K3Ag (space group Pm-3m) / RPBE / density of states within about 0.4 eV of the Fermi level 0.504 states/eV per atom
MoTi5N6(100) slab (space group C2/m), 8.9 Å thick film / r2SCAN / density of states within about 0.2 eV of the Fermi level 0.476 states/eV per atom
KCsBr2 (space group R-3m), neutral Cs on the K site (Cs_K), vs. pure elements, 28 atoms/cell / PBE+D3 / defect formation energy -0.14 eV
BN (space group P-6m2), 2D slab, 3-layer slab / rVV10 / calculated smallest direct gap 4.582 eV [experimental value: BN (hexagonal (layered), P63/mmc): smallest direct gap 6.42 eV (film, 300 K, photocurrent excitation spectroscopy)]
beta-MgCl2, 2D slab, 4-layer slab / r2SCAN+D3(BJ) / ionization potential 8.43 eV
PtAl2 (space group I4/mcm), (100) surface, 9.1 Å film / PBE / work function 4.33 eV
ZrGeO4 (space group I41/a), (001) surface, 5.3 Å film / HSE06@PBE / electron affinity 3.41 eV
Ge11Si3 (space group P1), In at the Ge position (In_Ge) (site 6 of 11), 1 out of 22 / WC (remark: doubtful: it includes the strain energy of another functional's geometry) / substitution energy 0.61 eV